Relaxed structures from a DFT study of vanadium (V, which isn't a vacancy) on Si's site in Si2CN4 (Aea2)

They can include metastable forms and reference structures, such as a clean host or a free molecule. Learned potentials proposed many of the starting structures, and made any amorphous part.

A periodic cell (C12N48Si23V, charge +1), relaxed in r2SCAN with forces of up to 0.29 eV/Å left:
84
Lattice="10.9346 0 0 5.4673 -6.963 -7.2743 5.4673 6.963 -7.2743" pbc="T T T"
C 10.918 -0.113 -14.275
C 16.396 0.001 -14.313
N 13.816 -1.189 -11.857
N 19.283 -1.194 -11.87
C 13.668 0.005 -11.904
C 19.138 0.003 -11.895
N 13.518 1.202 -11.895
N 18.995 1.199 -11.861
Si 7.733 -4.161 -9.745
Si 13.152 -4.155 -9.708
Si 10.433 -2.809 -9.716
Si 15.848 -2.773 -9.743
Si 11.456 2.82 -9.697
Si 16.938 2.817 -9.71
Si 8.72 4.14 -9.689
Si 14.198 4.148 -9.694
C 10.936 0.005 -9.458
C 16.415 0.005 -9.458
N 10.79 -1.191 -9.423
N 16.269 -1.192 -9.407
N 11.082 1.201 -9.429
N 16.561 1.197 -9.434
N 11.638 -3.792 -8.963
N 17.112 -3.764 -9.034
N 8.91 -3.173 -8.971
N 14.372 -3.175 -8.955
N 7.513 3.16 -8.951
N 12.975 3.175 -8.96
N 10.243 3.799 -8.958
N 15.714 3.77 -8.958
Si 11.471 -4.155 -7.288
V 5.982 -4.145 -7.294
Si 8.786 -2.787 -7.304
Si 14.145 -2.793 -7.293
Si 7.678 2.806 -7.278
Si 13.117 2.823 -7.284
Si 15.861 4.04 -7.279
Si 10.398 4.152 -7.281
C 13.633 0.01 -7.055
N 5.61 -5.868 -6.991
N 11.077 -5.765 -7.009
N 8.35 -1.2 -7.008
N 13.774 -1.187 -7.029
C 8.223 -0.001 -7.042
N 8.089 1.193 -7.013
N 13.489 1.202 -7.019
N 5.31 5.667 -6.959
N 10.775 5.77 -7.005
N 7.564 -3.765 -6.513
N 12.986 -3.804 -6.534
N 10.271 -3.162 -6.536
N 15.67 -3.1 -6.494
N 6.153 3.11 -6.528
N 11.607 3.171 -6.536
N 8.877 3.803 -6.54
N 14.346 3.771 -6.534
Si 13.141 -4.144 -4.853
Si 10.416 -2.812 -4.854
Si 11.463 2.817 -4.862
Si 8.722 4.149 -4.867
Si 14.204 4.152 -4.864
Si 7.682 -4.138 -4.814
Si 4.928 -2.79 -4.798
Si 6.004 2.814 -4.841
N 10.786 -1.189 -4.588
C 5.471 0.011 -4.569
C 10.934 0.007 -4.604
N 11.082 1.204 -4.554
N 5.327 -1.186 -4.546
N 5.616 1.204 -4.528
N 6.149 -3.792 -4.107
N 11.623 -3.795 -4.108
N 3.41 -3.163 -4.092
N 8.896 -3.158 -4.099
N 7.523 3.17 -4.106
N 12.997 3.159 -4.129
N 4.792 3.809 -4.118
N 10.25 3.812 -4.128
C 2.716 -0.009 -2.175
C 8.226 0 -2.177
N 8.077 1.196 -2.154
N 2.862 -1.202 -2.138
N 8.383 -1.194 -2.131
N 2.56 1.188 -2.138

A periodic cell (C12N48Si23V, charge -1, atomic moments summing to 1.8 μB), relaxed in r2SCAN with forces of up to 0.18 eV/Å left:
84
Lattice="10.9346 0 0 5.4673 -6.963 -7.2743 5.4673 6.963 -7.2743" pbc="T T T"
C 16.401 0.03 -14.34
C 10.757 -0.191 -14.185
N 19.332 -1.19 -11.921
N 13.877 -1.141 -11.856
C 19.148 0.002 -11.915
C 13.663 0.047 -11.834
N 18.951 1.188 -11.844
N 13.45 1.229 -11.738
Si 7.714 -4.163 -9.755
Si 13.169 -4.131 -9.71
Si 15.921 -2.867 -9.72
Si 10.43 -2.803 -9.726
Si 16.947 2.771 -9.713
Si 11.462 2.858 -9.724
Si 8.7 4.133 -9.67
Si 14.239 4.156 -9.686
N 10.762 -1.16 -9.505
C 10.931 0.033 -9.509
C 16.41 -0.044 -9.473
N 11.093 1.228 -9.456
N 16.555 1.154 -9.473
N 16.255 -1.234 -9.411
N 17.131 -3.859 -9.109
N 11.663 -3.74 -8.955
N 8.93 -3.197 -8.978
N 12.978 3.215 -8.968
N 10.24 3.805 -8.951
N 14.412 -3.227 -8.937
N 7.523 3.106 -8.942
N 15.738 3.726 -8.949
Si 11.487 -4.11 -7.28
Si 8.743 -2.867 -7.29
Si 14.166 -2.739 -7.287
N 13.49 -1.181 -7.268
Si 7.705 2.758 -7.266
Si 13.132 2.84 -7.294
Si 15.929 4.042 -7.272
Si 10.398 4.171 -7.281
V 5.835 -4.251 -7.24
C 13.511 0.019 -7.164
N 8.339 -1.228 -7.075
C 8.273 -0.028 -7.057
N 11.08 -5.737 -7.05
N 8.223 1.179 -6.978
N 13.505 1.218 -7.019
N 10.785 5.797 -7.025
N 16.03 -5.97 -6.873
N 5.525 5.574 -6.885
N 14.383 3.767 -6.564
N 7.619 -3.849 -6.514
N 13.004 -3.785 -6.53
N 10.292 -3.123 -6.541
N 15.637 -2.851 -6.467
N 6.165 3.004 -6.532
N 11.623 3.206 -6.543
N 8.874 3.818 -6.545
Si 7.675 -4.102 -4.856
Si 13.142 -4.143 -4.855
Si 10.419 -2.8 -4.855
Si 11.494 2.844 -4.863
Si 14.244 4.145 -4.897
Si 8.755 4.196 -4.869
Si 4.887 -2.72 -4.803
Si 6.046 2.803 -4.835
N 10.817 -1.179 -4.572
C 10.958 0.019 -4.624
N 11.098 1.216 -4.619
N 5.726 1.199 -4.457
C 5.457 0.029 -4.404
N 5.19 -1.139 -4.264
N 13.044 3.163 -4.169
N 11.62 -3.795 -4.107
N 6.142 -3.72 -4.123
N 3.393 -3.183 -4.062
N 8.904 -3.139 -4.089
N 7.551 3.224 -4.107
N 4.817 3.79 -4.13
N 10.27 3.824 -4.141
N 2.708 1.174 -2.27
C 2.746 -0.028 -2.202
C 8.245 0.007 -2.176
N 8.003 1.185 -2.223
N 2.783 -1.231 -2.078
N 8.48 -1.173 -2.076

A periodic cell (C12N48Si23V, charge -3, atomic moments summing to 3 μB), relaxed in r2SCAN with forces of up to 0.19 eV/Å left:
84
Lattice="10.9346 0 0 5.4673 -6.963 -7.2743 5.4673 6.963 -7.2743" pbc="T T T"
C 16.442 0.04 -14.334
N 19.297 -1.225 -11.898
C 19.151 -0.025 -11.912
N 13.961 -1.1 -11.786
C 13.65 0.074 -11.837
N 13.328 1.233 -11.833
N 18.981 1.166 -11.843
Si 7.712 -4.206 -9.726
Si 13.19 -4.114 -9.709
Si 15.975 -2.956 -9.67
Si 10.434 -2.798 -9.724
Si 16.945 2.731 -9.7
Si 11.476 2.906 -9.7
Si 14.24 4.13 -9.699
N 10.754 -1.138 -9.554
C 10.939 0.055 -9.553
Si 8.702 4.12 -9.649
C 16.477 -0.107 -9.463
N 16.556 1.105 -9.454
N 11.12 1.249 -9.494
N 16.397 -1.305 -9.414
N 17.119 -4.022 -9.125
N 11.682 -3.72 -8.951
N 8.937 -3.197 -8.988
N 14.413 -3.193 -8.947
N 7.526 3.078 -8.931
N 12.988 3.215 -8.932
N 15.739 3.706 -8.949
N 10.23 3.797 -8.903
N 13.372 -1.18 -7.375
Si 11.525 -4.086 -7.275
Si 8.77 -2.827 -7.304
Si 14.204 -2.699 -7.287
Si 13.135 2.831 -7.269
Si 15.937 4.077 -7.266
N 15.55 -6.072 -7.219
N 8.54 -1.135 -7.188
C 13.435 0.01 -7.2
Si 7.717 2.798 -7.242
Si 10.405 4.178 -7.247
N 11.149 -5.731 -7.05
V 5.697 -4.397 -7.056
C 8.377 0.044 -7.07
C 15.955 6.737 -7.105
N 13.481 1.203 -6.991
N 10.806 5.808 -7.016
N 8.254 1.239 -6.894
N 5.522 5.605 -6.878
N 13.033 -3.759 -6.517
N 7.599 -3.685 -6.528
N 10.317 -3.131 -6.532
N 15.645 -2.61 -6.463
N 6.177 3.032 -6.527
N 11.625 3.205 -6.513
N 14.388 3.751 -6.549
N 8.876 3.869 -6.513
Si 13.187 -4.158 -4.854
Si 7.59 -4.069 -4.918
Si 14.247 4.118 -4.883
Si 10.423 -2.856 -4.835
Si 4.887 -2.684 -4.811
Si 6.054 2.811 -4.834
Si 11.5 2.814 -4.83
Si 8.775 4.233 -4.827
N 11.104 1.168 -4.659
C 10.96 -0.027 -4.618
N 10.813 -1.225 -4.526
N 5.758 1.199 -4.488
C 5.421 0.049 -4.353
N 13.061 3.118 -4.159
N 11.645 -3.848 -4.104
N 8.917 -3.21 -4.085
N 5.098 -1.093 -4.136
N 7.553 3.252 -4.103
N 4.822 3.779 -4.118
N 10.281 3.795 -4.119
N 6.185 -3.557 -4.034
N 3.404 -3.191 -4.037
N 2.836 1.145 -2.306
N 7.993 1.182 -2.28
C 2.79 -0.053 -2.184
C 8.241 0.004 -2.226
N 8.466 -1.182 -2.145
N 2.757 -1.256 -2.015

A periodic cell (C12N48Si23V, charge -2, atomic moments summing to 2.5 μB), relaxed in r2SCAN with forces of up to 0.12 eV/Å left:
84
Lattice="10.9346 0 0 5.4673 -6.963 -7.2743 5.4673 6.963 -7.2743" pbc="T T T"
C 16.428 0.03 -14.338
N 19.315 -1.195 -11.902
C 19.167 0.003 -11.929
C 13.637 0.069 -11.853
N 19.002 1.197 -11.885
N 13.94 -1.104 -11.814
N 13.343 1.236 -11.817
Si 7.735 -4.223 -9.777
Si 13.193 -4.119 -9.686
Si 15.965 -2.93 -9.713
Si 10.425 -2.807 -9.715
Si 16.931 2.733 -9.698
Si 11.451 2.875 -9.71
Si 14.235 4.144 -9.685
Si 8.674 4.115 -9.629
N 10.732 -1.153 -9.515
C 16.45 -0.099 -9.467
C 10.925 0.036 -9.516
N 16.544 1.107 -9.472
N 11.114 1.228 -9.463
N 16.353 -1.295 -9.4
N 17.134 -4.001 -9.214
N 8.929 -3.228 -8.982
N 12.964 3.234 -8.953
N 11.679 -3.722 -8.943
N 14.446 -3.232 -8.899
N 7.508 3.064 -8.919
N 15.728 3.7 -8.942
N 10.217 3.788 -8.919
N 13.375 -1.144 -7.4
N 16.016 -6.048 -7.272
V 5.677 -4.173 -7.263
Si 11.498 -4.097 -7.271
Si 8.728 -2.873 -7.299
Si 14.149 -2.665 -7.269
Si 13.128 2.862 -7.285
Si 15.946 4.044 -7.26
Si 10.388 4.171 -7.26
N 8.463 -1.191 -7.156
C 13.45 0.047 -7.223
Si 7.703 2.755 -7.234
C 8.338 -0.004 -7.059
C 16.239 6.723 -7.098
N 11.153 -5.743 -7.05
N 13.504 1.236 -7.018
N 10.779 5.801 -7.023
N 8.251 1.196 -6.907
N 5.588 5.54 -6.841
N 14.384 3.785 -6.565
N 7.547 -3.739 -6.513
N 12.997 -3.732 -6.507
N 10.272 -3.16 -6.526
N 6.159 2.973 -6.511
N 11.619 3.212 -6.53
N 8.859 3.844 -6.526
N 15.578 -2.641 -6.395
Si 7.608 -4.065 -4.886
Si 14.252 4.144 -4.897
Si 13.149 -4.133 -4.845
Si 10.405 -2.838 -4.841
Si 6.055 2.81 -4.81
Si 11.502 2.824 -4.849
Si 8.762 4.224 -4.847
Si 4.854 -2.65 -4.748
N 11.117 1.179 -4.664
N 10.808 -1.213 -4.553
C 10.962 -0.015 -4.633
N 5.768 1.207 -4.404
C 5.452 0.053 -4.283
N 13.069 3.133 -4.195
N 11.614 -3.837 -4.097
N 6.115 -3.664 -4.089
N 8.89 -3.171 -4.083
N 5.149 -1.098 -4.08
N 7.558 3.254 -4.081
N 4.82 3.791 -4.118
N 10.273 3.81 -4.144
N 3.366 -3.169 -4.02
N 2.828 1.129 -2.348
C 2.777 -0.064 -2.198
C 8.263 0.01 -2.184
N 8.005 1.185 -2.231
N 8.505 -1.171 -2.099
N 2.739 -1.261 -2.001

A periodic cell (C12N48Si23V, atomic moments summing to 0.9 μB), relaxed in r2SCAN with forces of up to 0.16 eV/Å left:
84
Lattice="10.9346 0 0 5.4673 -6.963 -7.2743 5.4673 6.963 -7.2743" pbc="T T T"
C 10.822 -0.141 -14.272
C 16.4 0.019 -14.327
N 19.297 -1.193 -11.908
C 13.672 0.026 -11.869
C 19.141 0.002 -11.902
N 13.504 1.22 -11.854
N 13.842 -1.167 -11.821
N 18.982 1.195 -11.835
Si 7.73 -4.172 -9.747
Si 13.155 -4.147 -9.708
Si 10.427 -2.802 -9.718
Si 15.896 -2.845 -9.719
Si 11.457 2.839 -9.71
Si 16.941 2.774 -9.714
Si 8.703 4.13 -9.677
Si 14.222 4.149 -9.692
N 10.776 -1.174 -9.46
C 10.933 0.02 -9.481
C 16.435 -0.047 -9.46
N 16.568 1.149 -9.467
N 16.302 -1.243 -9.385
N 11.088 1.215 -9.441
N 17.124 -3.856 -9.061
N 11.647 -3.762 -8.956
N 8.913 -3.177 -8.974
N 12.974 3.2 -8.967
N 15.724 3.724 -8.953
N 10.238 3.801 -8.953
N 14.395 -3.216 -8.944
N 7.513 3.124 -8.944
V 5.895 -4.187 -7.259
Si 11.476 -4.131 -7.28
Si 8.757 -2.807 -7.298
Si 14.153 -2.761 -7.293
Si 7.695 2.791 -7.265
Si 13.128 2.834 -7.292
Si 15.897 4.042 -7.278
Si 10.4 4.165 -7.279
N 13.565 -1.185 -7.183
C 13.556 0.019 -7.123
N 5.276 -5.896 -6.99
N 11.067 -5.747 -7.022
N 8.353 -1.192 -7.049
C 8.267 0.008 -7.041
N 8.19 1.208 -6.969
N 13.53 1.219 -7.015
N 5.453 5.621 -6.96
N 10.795 5.785 -7.023
N 14.365 3.776 -6.551
N 7.563 -3.767 -6.523
N 12.995 -3.794 -6.53
N 10.272 -3.144 -6.537
N 15.649 -2.954 -6.476
N 6.159 3.055 -6.528
N 11.616 3.186 -6.539
N 8.873 3.831 -6.54
Si 13.136 -4.148 -4.852
Si 10.414 -2.807 -4.852
Si 11.48 2.827 -4.861
Si 14.225 4.149 -4.881
Si 8.742 4.177 -4.86
Si 7.674 -4.116 -4.849
Si 4.9 -2.754 -4.793
Si 6.024 2.811 -4.835
N 10.822 -1.19 -4.579
C 10.956 0.008 -4.613
N 11.091 1.206 -4.584
C 5.458 0.025 -4.47
N 5.656 1.21 -4.477
N 5.257 -1.161 -4.382
N 6.141 -3.763 -4.119
N 11.615 -3.804 -4.109
N 3.392 -3.173 -4.075
N 8.891 -3.145 -4.099
N 7.538 3.199 -4.105
N 13.022 3.162 -4.147
N 4.806 3.807 -4.123
N 10.261 3.812 -4.127
C 2.748 -0.025 -2.187
C 8.235 -0.002 -2.175
N 2.693 1.18 -2.21
N 8.021 1.182 -2.199
N 2.803 -1.226 -2.1
N 8.45 -1.186 -2.091

A periodic cell (C12N48Si23V, charge -2, atomic moments summing to 2.6 μB), relaxed in r2SCAN with forces of up to 0.16 eV/Å left:
84
Lattice="10.9346 0 0 5.4673 -6.963 -7.2743 5.4673 6.963 -7.2743" pbc="T T T"
C 16.39 0.039 -14.348
C 10.746 -0.243 -13.826
N 10.55 0.9 -13.523
N 19.378 -1.21 -11.899
N 13.864 -1.129 -11.868
C 19.112 -0.034 -11.899
C 13.655 0.061 -11.815
N 18.806 1.13 -11.829
N 13.451 1.242 -11.688
Si 7.713 -4.17 -9.747
Si 13.194 -4.107 -9.699
Si 15.953 -2.865 -9.704
Si 10.439 -2.814 -9.732
Si 16.942 2.789 -9.707
Si 11.475 2.868 -9.73
Si 8.712 4.109 -9.686
Si 14.238 4.155 -9.686
N 10.773 -1.162 -9.546
C 10.938 0.033 -9.543
C 16.412 -0.025 -9.475
N 11.096 1.229 -9.483
N 16.512 1.18 -9.466
N 16.301 -1.219 -9.426
N 17.133 -3.885 -9.142
N 11.676 -3.742 -8.957
N 8.944 -3.204 -8.983
N 12.988 3.206 -8.959
N 14.42 -3.182 -8.947
N 7.528 3.1 -8.943
N 10.245 3.801 -8.946
N 15.746 3.764 -8.945
Si 11.504 -4.099 -7.28
Si 8.746 -2.882 -7.29
Si 14.192 -2.735 -7.28
N 13.441 -1.19 -7.267
Si 7.716 2.754 -7.268
Si 13.135 2.836 -7.289
Si 15.944 4.051 -7.254
Si 10.401 4.171 -7.282
V 5.796 -4.451 -7.205
C 13.476 0.009 -7.157
N 11.076 -5.729 -7.062
N 8.374 -1.224 -7.091
C 8.307 -0.026 -7.071
N 8.265 1.183 -6.993
N 13.482 1.209 -7.004
N 10.769 5.805 -7.032
N 5.563 5.549 -6.832
N 14.391 3.753 -6.559
N 7.653 -3.863 -6.512
N 13.024 -3.807 -6.53
N 10.316 -3.104 -6.542
N 15.65 -2.808 -6.482
N 6.171 2.965 -6.537
N 11.627 3.215 -6.539
N 8.878 3.824 -6.54
Si 13.144 -4.176 -4.857
Si 7.671 -4.092 -4.867
Si 10.428 -2.794 -4.852
Si 11.497 2.859 -4.855
Si 14.258 4.119 -4.892
Si 8.758 4.21 -4.861
Si 4.892 -2.733 -4.833
Si 6.067 2.776 -4.834
N 10.798 -1.163 -4.56
C 10.944 0.034 -4.624
N 11.083 1.23 -4.629
C 5.454 0.013 -4.387
N 5.82 1.162 -4.434
N 5.095 -1.128 -4.251
N 13.056 3.141 -4.172
N 11.635 -3.776 -4.101
N 6.168 -3.665 -4.102
N 3.416 -3.251 -4.064
N 8.92 -3.136 -4.086
N 7.571 3.212 -4.103
N 4.827 3.746 -4.128
N 10.278 3.848 -4.145
N 2.73 1.157 -2.274
C 2.752 -0.047 -2.227
C 8.252 0.02 -2.173
N 8.069 1.211 -2.185
N 2.773 -1.254 -2.125
N 8.429 -1.172 -2.103

A periodic cell (C24N96Si47V, charge +1), relaxed in r2SCAN:
168
Lattice="0 -13.9259 0 0 0 -14.5487 10.9346 -6.963 -7.2743" pbc="T T T"
N 10.775 -8.252 -21.516
C 10.914 -7.069 -21.547
N 10.207 -17.039 -21.036
Si 7.666 -18.077 -19.391
Si 8.734 -9.792 -19.395
Si 10.394 -16.718 -19.339
N 8.361 -8.164 -19.155
C 8.205 -6.969 -19.176
N 10.791 -15.112 -19.088
N 8.055 -5.773 -19.142
N 7.518 -10.758 -18.651
N 10.256 -10.133 -18.655
N 8.88 -17.107 -18.633
Si 8.723 -16.747 -16.956
Si 7.681 -11.112 -16.975
Si 4.963 -9.776 -16.989
Si 10.411 -9.78 -16.974
Si 5.997 -4.146 -16.973
N 8.352 -15.124 -16.693
C 8.201 -13.929 -16.726
N 8.05 -12.734 -16.7
N 5.316 -8.157 -16.698
N 10.786 -8.157 -16.711
C 5.47 -6.962 -16.731
N 5.619 -5.768 -16.699
N 7.51 -17.722 -16.222
N 10.25 -17.099 -16.23
N 6.164 -10.753 -16.231
N 3.442 -10.146 -16.238
N 8.896 -10.139 -16.23
N 4.784 -3.171 -16.224
Si 10.406 -16.737 -14.554
V 0.512 -11.112 -14.568
Si 6.022 -11.115 -14.555
Si 3.322 -9.754 -14.572
Si 8.744 -9.781 -14.553
Si 7.672 -18.078 -14.548
Si 4.945 -16.743 -14.548
Si 2.221 -4.15 -14.55
N 5.312 -15.118 -14.28
N 10.783 -15.117 -14.279
C 5.471 -13.925 -14.311
N 5.624 -12.729 -14.28
N 2.894 -8.162 -14.286
N 8.358 -8.162 -14.277
C 2.754 -6.964 -14.318
C 8.202 -6.968 -14.307
N 2.608 -5.772 -14.29
N 8.046 -5.773 -14.274
N 0.134 -12.823 -14.25
N 6.157 -17.715 -13.8
N 8.888 -17.1 -13.811
N 7.532 -10.758 -13.805
N 2.086 -10.721 -13.785
N 4.806 -10.137 -13.805
N 10.26 -10.132 -13.805
N 0.696 -3.838 -13.796
N 3.425 -3.172 -13.801
Si 8.727 -16.741 -12.142
Si 2.218 -11.105 -12.087
Si 7.682 -11.109 -12.129
Si 4.953 -9.777 -12.124
Si 10.411 -9.775 -12.131
Si 0.545 -4.144 -12.107
Si 6.004 -4.144 -12.125
Si 3.28 -2.82 -12.123
N 2.897 -15.117 -11.875
C 2.745 -13.925 -11.909
C 8.204 -13.927 -11.88
N 2.587 -12.728 -11.894
N 5.318 -8.154 -11.859
C 5.473 -6.959 -11.885
N 8.359 -15.122 -11.844
N 8.052 -12.732 -11.849
N 10.784 -8.152 -11.847
C 0.01 -6.953 -11.844
N 0.166 -5.762 -11.815
N 5.628 -5.765 -11.849
N 7.522 -17.714 -11.378
N 10.251 -17.095 -11.398
N 0.687 -10.75 -11.377
N 6.164 -10.754 -11.382
N 3.432 -10.129 -11.373
N 8.896 -10.136 -11.379
N 2.059 -3.779 -11.373
N 4.793 -3.17 -11.374
Si 7.674 -18.083 -9.707
Si 4.947 -16.739 -9.697
Si 10.381 -16.707 -9.741
Si 0.533 -11.11 -9.69
Si 6 -11.106 -9.707
Si 3.273 -9.769 -9.694
Si 8.736 -9.786 -9.705
Si 2.215 -4.138 -9.694
C 0.007 -13.926 -9.463
C 5.478 -13.923 -9.463
C 2.745 -6.955 -9.458
C 8.222 -6.967 -9.455
N 5.328 -15.118 -9.431
N 10.798 -15.12 -9.416
N 0.163 -12.731 -9.433
N 5.63 -12.728 -9.433
N 2.896 -8.15 -9.426
N 8.386 -8.16 -9.417
N 2.592 -5.761 -9.43
N 8.068 -5.771 -9.425
N 6.168 -17.711 -8.95
N 2.053 -10.746 -8.958
N 7.515 -10.746 -8.957
N 10.249 -10.166 -8.951
N 4.788 -10.134 -8.957
N 0.696 -3.784 -8.954
N 3.433 -3.168 -8.951
N 8.906 -17.117 -8.949
Si 8.683 -16.726 -7.287
Si 2.209 -11.106 -7.28
Si 7.65 -11.106 -7.284
Si 10.393 -9.884 -7.272
Si 4.94 -9.777 -7.283
Si 5.994 -4.15 -7.276
Si 0.54 -4.143 -7.278
Si 3.273 -2.811 -7.276
C 8.169 -13.919 -7.062
N 2.901 -15.115 -7.002
N 8.313 -15.116 -7.039
C 2.745 -13.921 -7.035
N 2.589 -12.726 -7.006
N 8.024 -12.729 -7.025
N 5.323 -8.159 -7.007
C 0.005 -6.959 -7.035
C 5.474 -6.965 -7.038
N 0.162 -5.765 -7.004
N 5.627 -5.77 -7.006
N 7.515 -17.723 -6.524
N 6.149 -10.751 -6.529
N 0.689 -10.749 -6.537
N 8.883 -10.173 -6.522
N 3.423 -10.127 -6.542
N 2.056 -3.783 -6.531
N 4.789 -3.171 -6.527
Si 4.94 -16.742 -4.851
Si 0.539 -11.11 -4.866
Si 6.002 -11.111 -4.853
Si 3.277 -9.765 -4.871
Si 2.211 -4.14 -4.858
N 5.319 -15.121 -4.577
C 0.005 -13.921 -4.602
C 5.472 -13.926 -4.61
N 0.16 -12.725 -4.563
N 5.624 -12.731 -4.579
N 2.89 -8.152 -4.578
C 2.738 -6.957 -4.611
N 2.582 -5.763 -4.579
N 6.152 -17.717 -4.101
N 2.068 -10.756 -4.13
N 4.787 -10.133 -4.112
N 0.695 -3.781 -4.106
N 3.425 -3.172 -4.102
Si 2.263 -11.123 -2.472
Si 0.545 -4.144 -2.438
Si 3.272 -2.824 -2.427
N 2.885 -15.125 -2.154
C 2.732 -13.933 -2.183
C 0.02 -6.96 -2.186
N 0.179 -5.771 -2.158
N 2.567 -12.737 -2.139
N 0.712 -10.727 -1.748
N 2.051 -3.787 -1.674

A periodic cell (C24N96Si47V, charge -1, atomic moments summing to 1.8 μB), relaxed in r2SCAN with forces of up to 0.12 eV/Å left:
168
Lattice="0 -13.9259 0 0 0 -14.5487 10.9346 -6.963 -7.2743" pbc="T T T"
C 10.738 -7.166 -21.454
N 10.521 -19.911 -21.403
N 10.151 -16.809 -21.016
Si 7.659 -18.074 -19.382
Si 10.349 -16.662 -19.354
Si 8.767 -9.783 -19.419
N 8.404 -8.153 -19.184
C 8.202 -6.964 -19.172
N 7.987 -5.781 -19.094
C 10.916 -13.909 -18.954
N 10.652 -15.078 -18.829
N 7.54 -10.737 -18.66
N 10.273 -10.15 -18.659
N 8.852 -17.11 -18.605
Si 7.702 -11.111 -16.988
Si 4.955 -9.806 -16.98
Si 10.424 -9.764 -16.987
Si 5.986 -4.164 -16.964
Si 8.699 -16.75 -16.942
N 8.118 -12.734 -16.755
C 8.197 -13.938 -16.719
N 5.339 -8.182 -16.706
N 10.787 -8.134 -16.738
C 5.467 -6.984 -16.733
N 5.596 -5.785 -16.698
N 8.274 -15.139 -16.622
N 7.498 -17.744 -16.206
N 10.233 -17.094 -16.222
N 6.186 -10.771 -16.236
N 3.447 -10.181 -16.249
N 8.912 -10.135 -16.231
N 4.776 -3.19 -16.215
Si 6.023 -11.109 -14.553
Si 3.268 -9.858 -14.561
Si 8.754 -9.783 -14.553
Si 7.657 -18.08 -14.533
Si 4.926 -16.747 -14.542
Si 10.394 -16.742 -14.55
V 0.345 -11.242 -14.508
Si 2.24 -4.224 -14.538
N 5.307 -15.123 -14.277
N 10.764 -15.113 -14.281
C 5.479 -13.93 -14.308
N 5.656 -12.738 -14.278
N 2.873 -8.218 -14.332
N 8.371 -8.161 -14.275
C 2.798 -7.019 -14.329
C 8.204 -6.968 -14.289
N 2.74 -5.811 -14.266
N 8.037 -5.775 -14.239
N 0.061 -1.396 -14.169
N 6.144 -17.714 -13.787
N 8.876 -17.099 -13.804
N 2.135 -10.84 -13.792
N 7.544 -10.758 -13.804
N 4.824 -10.119 -13.819
N 10.265 -10.135 -13.794
N 0.698 -3.971 -13.804
N 3.409 -3.179 -13.795
Si 8.729 -16.743 -12.126
Si 2.196 -11.092 -12.133
Si 7.688 -11.1 -12.122
Si 4.943 -9.781 -12.139
Si 10.426 -9.781 -12.115
Si 0.563 -4.173 -12.106
Si 5.995 -4.141 -12.111
Si 3.274 -2.786 -12.125
N 2.946 -15.084 -11.859
N 8.353 -15.115 -11.861
C 8.209 -13.919 -11.881
N 5.323 -8.155 -11.86
C 5.472 -6.96 -11.881
C 2.724 -13.897 -11.826
N 8.064 -12.722 -11.842
N 10.818 -8.162 -11.85
N 5.622 -5.764 -11.837
N 2.508 -12.717 -11.719
N 0.246 -5.773 -11.712
N 7.512 -17.707 -11.367
N 10.243 -17.1 -11.405
N 0.67 -10.692 -11.394
N 6.17 -10.741 -11.383
N 3.433 -10.129 -11.377
N 8.905 -10.129 -11.371
N 2.063 -3.748 -11.368
N 4.786 -3.165 -11.369
Si 7.672 -18.09 -9.694
Si 10.427 -16.814 -9.708
Si 4.946 -16.732 -9.697
Si 0.526 -11.073 -9.721
Si 6.013 -11.095 -9.709
Si 3.28 -9.764 -9.712
Si 8.773 -9.797 -9.684
Si 2.22 -4.121 -9.699
C 10.932 -13.987 -9.474
C 0.003 -13.899 -9.492
C 5.479 -13.913 -9.467
N 0.152 -12.704 -9.455
C 8.219 -6.988 -9.452
C 2.766 -6.939 -9.462
N 7.961 -5.814 -9.487
N 10.743 -15.173 -9.426
N 5.304 -15.104 -9.444
N 5.653 -12.721 -9.428
N 8.468 -8.167 -9.366
N 2.939 -8.132 -9.424
N 2.593 -5.747 -9.441
N 2.043 -10.711 -8.966
N 7.524 -10.739 -8.957
N 4.794 -10.13 -8.962
N 6.164 -17.694 -8.941
N 8.915 -17.179 -8.931
N 10.271 -10.216 -8.944
N 0.705 -3.763 -8.95
N 3.437 -3.164 -8.938
Si 8.674 -16.69 -7.281
N 8.02 -15.121 -7.261
Si 2.205 -11.082 -7.294
Si 7.683 -11.107 -7.284
Si 10.459 -9.896 -7.262
Si 4.956 -9.772 -7.291
Si 0.543 -4.136 -7.278
Si 5.996 -4.13 -7.264
Si 3.269 -2.8 -7.266
C 8.049 -13.923 -7.15
C 2.736 -13.906 -7.055
C 5.465 -6.95 -7.05
N 2.887 -15.102 -7.007
N 2.585 -12.71 -7.046
N 8.053 -12.725 -6.997
N 5.334 -8.148 -7.022
C 0.001 -6.958 -7.045
N 0.173 -5.764 -7.024
N 5.593 -5.753 -7.019
N 3.437 -10.12 -6.554
N 7.503 -17.717 -6.507
N 0.691 -10.737 -6.538
N 6.171 -10.736 -6.537
N 8.915 -10.169 -6.535
N 2.055 -3.779 -6.524
N 4.778 -3.16 -6.513
Si 0.546 -11.098 -4.857
Si 6.028 -11.102 -4.862
Si 3.292 -9.786 -4.872
Si 2.213 -4.148 -4.85
Si 4.931 -16.739 -4.831
N 5.306 -15.114 -4.556
C 0.029 -13.927 -4.622
C 5.482 -13.922 -4.609
N 0.175 -12.732 -4.615
N 5.658 -12.729 -4.603
N 2.918 -8.16 -4.596
C 2.761 -6.966 -4.629
N 2.606 -5.771 -4.604
N 2.089 -10.769 -4.158
N 6.136 -17.721 -4.089
N 4.809 -10.14 -4.118
N 0.695 -3.812 -4.102
N 3.414 -3.175 -4.089
Si 2.226 -11.139 -2.469
Si 0.549 -4.209 -2.43
Si 3.251 -2.845 -2.403
N 2.676 -12.765 -2.261
C 2.751 -13.964 -2.212
N 0.177 -5.83 -2.195
N 2.83 -15.167 -2.109
N 0.712 -10.827 -1.817
N 2.061 -3.859 -1.67
